Simulation summary

At the DFT (r2SCAN) level, Mg₆Al₇ (R3̄m) shows a formation energy per atom of -0.01 eV per atom.
According to DFT (r2SCAN), Ni₂SiO₄ (Fd3̄m) has a formation energy per atom of -1.96 eV per atom. Measurements on Ni2SiO4 (Fd-3m) find a formation enthalpy of -1390 kJ/mol (powder, 298.15 K).
At the DFT (r2SCAN) level, In₂GeSe (P4̄m2) shows a formation energy per atom of -0.33 eV per atom.
At the rev-vdW-DF2 level, orthorhombic Bi₂S₃ shows a formation energy per atom of -0.41 eV per atom. When it is measured, the formation enthalpy is -34.2 kcal/mol, or -0.297 eV/atom (bismuthinite).
According to DFT (r2SCAN), C40 VSi₂ (P6₄22) has a formation energy per atom of -0.46 eV per atom. Measurements on it find a formation enthalpy of -122 kJ/mol (298 K, Knudsen effusion mass spectrometry).
According to DFT (r2SCAN), Ti₂MoAu (Fm3̄m) has a formation energy per atom of -0.29 eV per atom.
At the DFT (r2SCAN) level, Ca₄AsBr₅ (C2/m) shows a formation energy per atom of -2.13 eV per atom.
According to r2SCAN+rVV10, chalcopyrite CuGaTe2 (I-42d) has a formation energy per atom of -0.32 eV per atom. Experimentally, it has a formation enthalpy of -168.2 kJ/mol.
According to DFT (r2SCAN), CsAsCl₄ (P2₁) has a formation energy per atom of -1.33 eV per atom.
According to DFT (r2SCAN), η-Mo₃Ni₃C has a formation energy per atom of -0.04 eV per atom.
According to DFT (r2SCAN), KCu₄Sb₂ (R3̄m) has a formation energy per atom of -0.17 eV per atom.
At the DFT (r2SCAN) level, Ag₂CdSiTe₄ (I4̄2m) shows a formation energy per atom of -0.22 eV per atom.
At the DFT (r2SCAN) level, Sr₂GaN (Cmcm) shows a formation energy per atom of -0.55 eV per atom.
According to DFT (r2SCAN), Ca4Al6O13 (I-43m) has a formation energy per atom of -3.28 eV per atom.
According to DFT (r2SCAN), SrRh₆As₄ (P6̄m2) has a formation energy per atom of -0.68 eV per atom.
According to r2SCAN+rVV10, ZrSnF₆ (P2/c) has a formation energy per atom of -3.48 eV per atom.